DFT results

MnGa2Al6 [P-62m], +1% uniaxial strain along [0001] by r2SCAN -> length of lattice vector a 7.100 Å, cell length c 3.191 Å, volumetric mass density 4.247 g cm⁻³, nearest-neighbor distance averaged over all atoms 2.528 Å, minimum first-shell coordination distance d<sub>min</sub> of Ga 2.662 Å, maximum first-shell bond length around gallium 2.783 Å
Ti5Ta [P-62m] by r2SCAN -> length of lattice vector a 5.077 Å, cell length c 4.700 Å, volumetric mass density 6.653 g cm⁻³, nearest-neighbor distance averaged over all atoms 2.892 Å
monoclinic Pd<sub>4</sub>Cu<sub>3</sub>Sn<sub>2</sub> [C2/m, #12], under biaxial strain of -1% in the (100) plane by r2SCAN -> length of lattice vector a 8.366 Å, b 4.036 Å, cell length c 8.117 Å, volumetric mass density 10.62 g cm⁻³, nearest-neighbor distance averaged over all atoms 2.638 Å, minimum first-shell coordination distance d<sub>min</sub> of Sn 2.640 Å
monoclinic Na<sub>5</sub>NpO<sub>6</sub> [C2/m, #12], under biaxial strain of +2.25% in the (100) plane by r2SCAN -> length of lattice vector a 5.743 Å, b 10.16 Å, cell length c 5.841 Å, volumetric mass density 4.673 g cm⁻³, nearest-neighbor distance averaged over all atoms 2.177 Å, minimum first-shell coordination distance d<sub>min</sub> of O 1.998 Å; vs lab value: Na5NpO6 (C2/m): a = 5.829, b = 9.996, c = 5.758 Å (298 K, powder X-ray diffraction, on the paper's own axes)
tetragonal HfCrN [P4/nmm, #129] by r2SCAN -> length of lattice vector a 3.103 Å, cell length c 7.367 Å, volumetric mass density 11.45 g cm⁻³, nearest-neighbor distance averaged over all atoms 2.124 Å
monoclinic Ti<sub>3</sub>Se<sub>4</sub> [C2/m, #12] by PBEsol -> length of lattice vector a 13.38 Å, b 3.470 Å, cell length c 6.382 Å, volumetric mass density 5.818 g cm⁻³, nearest-neighbor distance averaged over all atoms 2.537 Å, interaxial angle β in the conventional cell 117.7 °
orthorhombic silver metasilicate [P2<sub>1</sub>2<sub>1</sub>2<sub>1</sub>, #19], uniaxial strain ε = -0.8% along [010] by r2SCAN -> length of lattice vector a 4.559 Å, b 6.926 Å, cell length c 10.20 Å, volumetric mass density 6.019 g cm⁻³, nearest-neighbor distance averaged over all atoms 1.821 Å, minimum first-shell coordination distance d<sub>min</sub> of Ag 2.145 Å; vs lab value: Ag2SiO3 (P212121): a = 4.527, b = 7.108, c = 9.959 Å (diffraction, on the paper's own axes); unstrained Ag2SiO3 (orthorhombic, P212121): density = 6070 kg/m³
TaO2 [Fmm2] by r²SCAN+D3(BJ) -> length of lattice vector a 2.932 Å, b 9.942 Å, cell length c 5.149 Å, volumetric mass density 9.424 g cm⁻³, nearest-neighbor distance averaged over all atoms 2.011 Å; vs lab value: TaO2 (P42/mnm): density = 9950 kg/m³
Li2Ga2S3Te [C2] by PBEsol -> length of lattice vector a 11.84 Å, b 5.648 Å, cell length c 5.862 Å, volumetric mass density 3.597 g cm⁻³, nearest-neighbor distance averaged over all atoms 2.357 Å, interaxial angle β in the conventional cell 117.3 °
trigonal HfMn<sub>3</sub>Ga<sub>8</sub> [P3m1, #156], at p = 1.5 GPa by r2SCAN -> length of lattice vector a 5.186 Å, cell length c 8.203 Å, volumetric mass density 7.831 g cm⁻³, nearest-neighbor distance averaged over all atoms 2.647 Å, minimum first-shell coordination distance d<sub>min</sub> of Mn 2.918 Å, maximum first-shell bond length around manganese 3.209 Å
monoclinic Co<sub>3</sub>Ag<sub>2</sub>Cu<sub>2</sub> [Cm, #8], at p = 5 GPa by PBEsol -> length of lattice vector a 11.12 Å, b 2.589 Å, cell length c 6.297 Å, volumetric mass density 10.12 g cm⁻³, nearest-neighbor distance averaged over all atoms 2.473 Å, minimum first-shell coordination distance d<sub>min</sub> of Cu 2.423 Å
SnGePb4 [Cm], at 2 GPa by r2SCAN -> length of lattice vector a 15.45 Å, b 4.610 Å, cell length c 6.614 Å, volumetric mass density 7.960 g cm⁻³, nearest-neighbor distance averaged over all atoms 2.741 Å, minimum first-shell coordination distance d<sub>min</sub> of Pb 2.705 Å
orthorhombic Ca<sub>4</sub>AgSnN<sub>2</sub> [Amm2, #38], uniaxial strain ε = +2.4% along [001] by r2SCAN -> length of lattice vector a 4.931 Å, b 3.532 Å, cell length c 19.88 Å, volumetric mass density 3.979 g cm⁻³, nearest-neighbor distance averaged over all atoms 2.491 Å, minimum first-shell coordination distance d<sub>min</sub> of Ca 2.387 Å
trigonal Y<sub>3</sub>As<sub>2</sub>Bi [P-3m1, #164] by r2SCAN -> length of lattice vector a 4.207 Å, cell length c 20.97 Å, volumetric mass density 6.464 g cm⁻³, nearest-neighbor distance averaged over all atoms 2.955 Å
rhombohedral V<sub>2</sub>Co<sub>3</sub>NiSi<sub>6</sub> [R3m, #160] by r2SCAN -> length of lattice vector a 3.781 Å, cell length c 37.72 Å, volumetric mass density 5.395 g cm⁻³, nearest-neighbor distance averaged over all atoms 2.300 Å
magnesium metagermanate ilmenite, uniaxial strain ε = -1% along [1-100] by HSE06 -> length of lattice vector a 4.903 Å, cell length c 13.77 Å, volumetric mass density 5.004 g cm⁻³, nearest-neighbor distance averaged over all atoms 1.886 Å, minimum first-shell coordination distance d<sub>min</sub> of O 1.852 Å, maximum first-shell bond length around oxygen 2.182 Å; vs lab value: unstrained MgGeO3 (R-3): a = 4.938, c = 13.743 Å (diffraction); unstrained MgGeO3 (ilmenite, R-3): density = 4.97 g/cm³
monoclinic PtTa<sub>2</sub>Te<sub>5</sub>Se [Cm, #8] by r²SCAN+rVV10 -> length of lattice vector a 13.67 Å, b 3.557 Å, cell length c 11.21 Å, volumetric mass density 8.769 g cm⁻³, nearest-neighbor distance averaged over all atoms 2.664 Å, interaxial angle β in the conventional cell 117.7 °
triclinic C<sub>12</sub>H<sub>24</sub>N<sub>2</sub>Te<sub>2</sub> [P-1, #2] by r²SCAN+D3(BJ) -> length of lattice vector a 4.790 Å, b 6.304 Å, cell length c 13.80 Å, volumetric mass density 1.897 g cm⁻³, nearest-neighbor distance averaged over all atoms 1.146 Å
Cs2H2Te [C2/c], +1% biaxial strain in the (010) plane by HSE06 -> length of lattice vector a 11.22 Å, b 6.194 Å, cell length c 11.09 Å, volumetric mass density 3.642 g cm⁻³, nearest-neighbor distance averaged over all atoms 2.542 Å, minimum first-shell coordination distance d<sub>min</sub> of Cs 3.676 Å
Nb4GaC2As [P-6m2], at 3 GPa by r2SCAN -> length of lattice vector a 3.238 Å, cell length c 12.53 Å, volumetric mass density 7.886 g cm⁻³, nearest-neighbor distance averaged over all atoms 2.326 Å, mean bond length between the As site and its 6 nearest neighbours 2.639 Å
orthorhombic zirconium titanate [Pmmm, #47] by r2SCAN -> length of lattice vector a 3.126 Å, b 6.689 Å, cell length c 6.729 Å, volumetric mass density 4.794 g cm⁻³, nearest-neighbor distance averaged over all atoms 2.009 Å, minimum first-shell coordination distance d<sub>min</sub> of O 1.962 Å; vs lab value: ZrTiO4 (orthorhombic, Pbcn): density = 5.15 g/cm³ (theoretical density from unit cell)
monoclinic NbW<sub>2</sub>AgAl<sub>5</sub> [C2, #5], under biaxial strain of -1% in the (100) plane by r2SCAN -> length of lattice vector a 4.506 Å, b 9.757 Å, cell length c 6.798 Å, volumetric mass density 8.215 g cm⁻³, nearest-neighbor distance averaged over all atoms 2.617 Å, minimum first-shell coordination distance d<sub>min</sub> of Ag 2.484 Å
triclinic C<sub>2</sub>H<sub>6</sub>N<sub>10</sub>O<sub>2</sub> [P-1, #2], at p = 2 GPa by r²SCAN+D3(BJ) -> length of lattice vector a 4.707 Å, b 5.674 Å, cell length c 6.512 Å, volumetric mass density 2.088 g cm⁻³, nearest-neighbor distance averaged over all atoms 1.208 Å, minimum first-shell coordination distance d<sub>min</sub> of H 1.045 Å; vs lab value: C2H6N10O2 (P-1): a = 4.75, b = 5.893, c = 6.704 Å (single crystal, 153.15 K, single-crystal X-ray diffraction, on the paper's own axes)
monoclinic Sc<sub>2</sub>Au<sub>2</sub>Zn<sub>3</sub> [C2/m, #12], under biaxial strain of +1.2% in the (100) plane by r2SCAN -> length of lattice vector a 9.361 Å, b 4.395 Å, cell length c 6.453 Å, volumetric mass density 9.080 g cm⁻³, nearest-neighbor distance averaged over all atoms 2.635 Å, minimum first-shell coordination distance d<sub>min</sub> of Zn 2.458 Å